Calculated properties

Crystal	Symmetry	Theory	Remark	Polycrystalline longitudinal elastic wave velocity vl [km/s]	Shear sound speed (polycrystalline) [km/s]	θD from the mean sound velocity [K]	lab value
zinc-blende GaP	F-43m	PBE	-	6.068	3.538	421.5	longitudinal speed of sound 6.32 km/s (298 K), transverse speed of sound 3.75 km/s, Debye temperature 445 K (zincblende)
fcc yttrium	Fm-3m, No. 225	PET-MAD-S 1.6 (machine-learned potential)	-	3.639	1.987	205.1	Y (P63/mmc): Debye temperature 256 K (low temperature); Y (α, P63/mmc): longitudinal speed of sound 4280 m/s, or 4.28 km/s, transverse speed of sound 2.42 km/s
zincblende SiGe	-	PBE	-	6.260	3.847	451.6	-
AlSb (aluminum antimonide)	-	PET-OMat-S (machine-learned potential)	-	4.618	2.636	280.0	longitudinal speed of sound 4.91 km/s, transverse speed of sound 2.84 km/s, Debye temperature 292 K
monoclinic B2 N1 P1	Cm, No. 8	MACE-MPA-0 (machine-learned potential)	-	9.871	5.505	878.5	-
monoclinic Ge1 N8 Si3 Sn2	Pm, No. 6	PET-OMAD-S (machine-learned potential)	-	6.833	3.714	530.3	-
trigonal Al1 Ga3 In2 N6	P31m, No. 157	SevenNet-0+D3(BJ) (machine-learned potential)	-	6.749	3.572	510.5	-
cubic KH (potassium hydride)	Fm-3m, No. 225	PBE	-	4.449	2.731	316.9	-
Pt (platinum)	-	EAM (force field)	-	4.111	1.700	231.8	longitudinal speed of sound 3.96 km/s (298 K), transverse speed of sound 1.67 km/s (polycrystal, 293 K), Debye temperature 237 K (compiled low-temperature limit)
monoclinic Al4 As1 In4 P4 Sb3	Cm, No. 8	SevenNet-l3i5 (machine-learned potential)	-	4.515	2.433	268.5	-
monoclinic Al1 As1 Ga3 In1 Sb4	Cm, No. 8	PET-OMat-S (machine-learned potential)	-	3.967	2.274	242.6	-
rock-salt YSb	Fm-3m	r²SCAN	-	4.487	2.631	279.8	-
monoclinic Al1 Ga4 In1 N6	Cm, No. 8	GFN1-xTB (tight binding)	-	5.480	2.969	414.8	-
zincblende cadmium selenide	F-43m, No. 216	PBEsol	-	3.611	1.665	183.5	CdSe (P63mc): longitudinal speed of sound 3.68 km/s (polycrystal, 295 K, ultrasonic pulse-echo), transverse speed of sound 1.54 km/s (300 K), Debye temperature 181.7 K (at 0 K)
cubic Li4 P3 Sb1 Zn4	P-43m, No. 215	PBEsol	-	5.400	3.285	423.7	-
SnGe5C6	P31m	PET-OMAD-S+D3(BJ) (machine-learned potential)	-	7.494	4.595	654.5	-
trigonal Ga1 In5 P6	P31m, No. 157	PET-OMAD-S (machine-learned potential)	-	4.799	2.591	296.6	-
InP (indium(III) phosphide)	-	GFN1-xTB (tight binding)	-	4.734	2.359	263.8	longitudinal speed of sound 5.13 km/s, transverse speed of sound 3.1 km/s, Debye temperature 425 K
trigonal Al2 Ru3 Ti1	P-3m1, No. 164	PBEsol	-	6.734	3.681	513.4	-
rhombohedral Ga1 In3 P3 Sb1	R3m, No. 160	MACE-MPA-0 (machine-learned potential)	-	4.447	2.333	257.9	-
GaAs (gallium(III) arsenide)	-	rev-vdW-DF2	doubtful	4.606	2.673	307.0	longitudinal speed of sound 5.12 km/s, transverse speed of sound 3.35 km/s (300 K), Debye temperature 344 K (cubic)
monoclinic Al3 Ga3 P4 Sb2	Cm, No. 8	PET-OMAD-S (machine-learned potential)	-	5.456	3.075	359.7	-
monoclinic Al1 As3 Ga5 N2 P1	Pm, No. 6	PBEsol	-	5.498	3.037	384.3	-
Rb2PtI6	Fm-3m	r²SCAN	-	1.976	1.076	103.8	-
LaThZn	Ima2	PBEsol	-	3.139	1.611	181.0	-
beta-gallium(III) nitride	-	rev-vdW-DF2	-	7.220	4.135	601.0	GaN (P63mc): longitudinal speed of sound 7.799 km/s (single crystal, average of measured single-crystal elastic constants), transverse speed of sound 4.444 km/s (single crystal, average of measured single-crystal elastic constants); GaN (wurtzite, P63mc): Debye temperature 636 K (0 K, from elastic constants, derived from measured elastic constants)
BaTaO3	Pm-3m	SevenNet-0 (machine-learned potential)	-	5.647	3.020	414.9	-
monoclinic Ga4 In1 P5	Cm, No. 8	PBEsol	-	5.771	3.320	397.6	-
RuGe	Pm-3m	PBE	-	5.429	2.609	362.3	-
cubic Mo1 Ni1 Ti1 W1	F-43m, No. 216	SevenNet-0 (machine-learned potential)	-	5.079	2.072	285.5	-
Sc3InGa2N6	R3	PBE	-	6.730	3.437	478.2	-
monoclinic C3 Ge2 Si6 Sn1	Cm, No. 8	MACE-MPA-0 (machine-learned potential)	-	6.462	3.217	422.9	-